When hexagonal gallium phosphide [P-6m2] is calculated with r²SCAN, the density is 4.803 g/cm³, the mean distance to the nearest neighbour is 2.594 Å, the lattice constant a is 3.596 Å, the lattice constant c is 3.108 Å and the shortest distance from Ga to another atom is 2.594 Å. Measurements on GaP (zincblende, F-43m) find a density of 4.13 g/cm³ (300 K).

When orthorhombic osmium monoboride [Immm] is calculated with HISS, the computed band gap is 0.00 eV.

When hexagonal Gd2O3 [P-3m1] is calculated with PBEsol, the formation energy is -3.52 eV/atom. Experiment gives Gd2O3 (Ia-3) a formation enthalpy of -433.9 kcal/mol (298 K, combustion calorimetry).

When orthorhombic Sc6AlN7 [Immm] ((001) biaxial strain, ε = -1.6%) is calculated with r²SCAN (remark: without LO-TO splitting), the highest zone-center phonon frequency is 730 cm-1.

When Ti2NiPd [P4mm] is calculated with EAM (force field) (remark: doubtful: it relaxed to a cell whose proportions differ from the given one's by over 8%), the volume is 15.5 Å³/atom.

We ran r²SCAN on orthorhombic InGaAs2O8 [Immm] and found that its volume is 10.3 Å³/atom.

When rhombohedral Li2TlAsCl6 [R-3] is calculated with PBEsol, the volume is 25.9 Å³/atom.

When tetragonal GeSiC2 [P-4m2] (P = 4 GPa) is calculated with evGW0@PBEsol, the computed band gap is 2.31 eV.

When monoclinic Cd2Sn2NAs3 [C2] is calculated with PBEsol, the volume is 24.1 Å³/atom.

When orthorhombic Eu2Mg2SiGe [Pmc21] is calculated with PBEsol, the volume is 23.0 Å³/atom.

When tetragonal CsRb3Ca4As2Sb2 [I4mm] is calculated with r2SCAN+SOC (remark: doubtful), the hole mass (harmonic mean over directions) is 1.479 m_e.

We ran HSE06 on sphalerite-type cadmium selenide (-3% uniaxial strain parallel to [111]) and found that its computed band gap is 1.42 eV. When unstrained CdSe (sphalerite, F-43m) is measured, the band gap is 1.7 eV (300 K, direct).

When Ge2Sn4Se5Te [P3m1] (-0.5% biaxial strain in the (11-20) plane) is calculated with N12, the energy relative to the unstrained cell is 0.399 meV/atom and the mean in-plane stress, positive in tension is -0.336 GPa.

We ran HSE06 on Li3Lu2ScPt3Ge3 [Imm2] and found that its formation energy is -0.98 eV/atom.

We ran HSE06 on tetragonal TaNb2Mo2Rh [I4mm] and found that its computed band gap is 0.00 eV.

We ran PET-OMat-S (machine-learned potential) on rhombohedral La2Rh3Ge [R-3m] (-4.5% biaxial (0001) strain at constant perpendicular cell length) and found that its energy relative to the unstrained cell is 67.21 meV/atom and its mean in-plane stress, positive in tension is -14.27 GPa.

We ran r²SCAN on tetragonal InGa2N3 [I-4m2] (+1.5% uniaxial strain parallel to [001]) and found that its volume is 12.8 Å³/atom.

We ran HSE06 on tetragonal Cd4HgSeTe4 [I-4m2] and found that its volume is 34.0 Å³/atom.

We ran r²SCAN on monoclinic Ga2AsSb [Cm] and found that its lowest optical phonon at the zone centre (negative if imaginary) is 50.29 cm⁻¹.

We ran PBEsol+SOC on tetragonal NdInO [P4/nmm] and found that its net magnetic moment is 1.08 μB/atom.

We ran r2SCAN+rVV10 on tetragonal PtNiAl2 [I-4m2] and found that its formation energy is -0.79 eV/atom.

We ran LAK on orthorhombic magnesium hafnate [Cmcm] (remark: doubtful: it includes the strain energy of another functional's geometry) and found that its formation energy is -3.37 eV/atom.

We ran r²SCAN on orthorhombic Al2In2N2PAs [Pmm2] ((100) biaxial strain, ε = -1%) and found that its computed band gap is 0.00 eV.

We ran r2SCAN+rVV10 on MnO [Cmc21] (-2% biaxial strain in the (001) plane) and found that its volume is 12.5 Å³/atom. In experiments on unstrained MnO (Fm-3m), the volume is 10.97 Å³/atom (diffraction).